When rhombohedral LaZrBr₂ in #160 is calculated with PBE+D3(BJ), the volume per atom is 28.8 Å3/atom. We ran PBEsol on Cr2AlB2 in Cmmm and found that its volume per atom is 9.2 Å3/atom. When trigonal ordered Sn₀.₇₅Si₀.₂₅Se₂ in #164 is calculated with PBE+D3(BJ), the volume per atom is 24.3 Å3/atom. When rhombohedral ZrSn₃S₈ in #166 (-0.8% uniaxial deformation along [0001]) is calculated with PBE, the volume per atom is 24.4 Å3/atom. When AuIn2Sn2 in Aea2 (+4.5% biaxial strain in the (001) plane) is calculated with PBEsol, the volume per atom is 24.5 Å3/atom. We ran PET-OMAD-S (machine-learned potential) on monoclinic Li₂HfO₃ in #12 (under biaxial strain of +1% in the (001) plane) and found that its volume per atom is 10.6 Å3/atom. When cubic ordered NiAl₀.₇₅In₀.₂₅ in #229 is calculated with PET-OMat-S (machine-learned potential), the volume per atom is 13.0 Å3/atom. We ran PBE on ZrW2N3 in I4/mmm and found that its volume per atom is 10.8 Å3/atom. When ZrCl4 in P2/c is calculated with r2SCAN+D3(BJ), the volume per atom is 27.3 Å3/atom. In experiments on it, the volume is 27.82 Å³/atom (diffraction). When tetragonal CO₂ in #119 is calculated with LDA, the volume per atom is 7.8 Å3/atom. As measured, CO2 (Pa-3) has a volume of 14.82 Å³/atom (150 K, diffraction). When rhombohedral Ga₇NSb₆ in #160 is calculated with PBE, the volume per atom is 27.5 Å3/atom. We ran MACE-MPA-0 (machine-learned potential) on stumpflite (PtSb) and found that its volume per atom is 21.5 Å3/atom. Experimentally, it has a volume of 20.20 Å³/atom (diffraction). We ran PBE+D3(BJ) on trigonal WMoS₂Te₂ in #156 and found that its volume per atom is 20.3 Å3/atom. When rhombohedral ordered GeS₀.₅Se₀.₅ in #166 is calculated with PW91, the volume per atom is 22.1 Å3/atom. When cubic RbAlO₂ in #227 is calculated with PET-MAD-S 1.6 (machine-learned potential), the volume per atom is 16.1 Å3/atom. As measured, it has a volume of 15.47 Å³/atom (diffraction). When orthorhombic CeNiSi₂ in #63 (under biaxial strain of -2% in the (001) plane) is calculated with MACE-MPA-0 (machine-learned potential), the volume per atom is 16.7 Å3/atom.